| crystal | space group | method | remark | longitudinal acoustic velocity (v_L) [km s⁻¹] | transverse sound speed c_T [km s⁻¹] | characteristic Debye temperature Θ [K] | experimental value |
|---|---|---|---|---|---|---|---|
| orthorhombic Ca2CuO3 | Immm, orthorhombic | r²SCAN+U | - | 7.17 | 4.08 | 570 | Debye temperature = 513 K (polycrystal, calorimetric, heat capacity fit) |
| monoclinic CoPS3 | C2/m, monoclinic | r²SCAN+D3 | D3 may have made this false | 4.68 | 2.69 | 296 | - |
| CsCl-type TmCd | - | RPBE | - | 3.19 | 1.74 | 189 | - |
| Na | Im-3m | PBE+D3 | - | 3.45 | 1.72 | 165 | longitudinal speed of sound = 3310 m/s (bcc), transverse speed of sound = 1620 m/s (at 12 MHz), Debye temperature = 160 K (average value) |
| YbIn3 | Pm-3m | optB88-vdW | - | 3.03 | 1.71 | 193 | - |
| A15 Nb3Sn | Pm-3n | GGA-PBE | - | 4.82 | 1.85 | 235 | Debye temperature = 228 K (calorimetric) |
| hexagonal SmPd2Al3 | P6/mmm, hexagonal | AM05 | - | 5.49 | 3.10 | 394 | - |
| cubic PdIn | Pm-3m, cubic | SCAN | - | 4.19 | 1.80 | 229 | - |
| cubic YbB6 | Pm-3m, cubic | DFT-LDA | - | 6.86 | 3.75 | 524 | Debye temperature = 450 K (diffraction, x-ray) |
| orthorhombic YTe3 | Cmcm, orthorhombic | MS2 | - | 3.15 | 1.82 | 179 | Debye temperature = 184 K (in the charge-density-wave state, from the low-temperature heat capacity, on a single crystal) |
| AlB2-type TaB2 | P6/mmm | revTPSS | - | 7.01 | 4.16 | 657 | Debye temperature = 452 K (calorimetric, low-temperature heat capacity) |
| tetragonal Ba2Cu3O4Cl2 | I4/mmm, tetragonal | GGA-PBEsol | - | 4.25 | 2.21 | 258 | - |
| chalcopyrite CdSnP2 | I-42d, tetragonal | RPBE | - | 4.45 | 2.50 | 273 | Debye temperature = 264 K (chalcopyrite) |
| tetragonal RuIn3 | P42/mnm, tetragonal | SCAN | - | 4.53 | 2.58 | 302 | Debye temperature = 258 K (single crystal, calorimetric, specific heat) |
| orthorhombic CaBi2 | Cmcm, orthorhombic | rVV10 | - | 2.78 | 1.45 | 150 | Debye temperature = 157 K (orthorhombic ZrSi2 type, single crystal, calorimetric, low-temperature specific heat in 500 Oe) |
| bismite (Bi2O3) | - | r²SCAN+D3 | - | 3.38 | 1.86 | 239 | Debye temperature = 316 K (α) |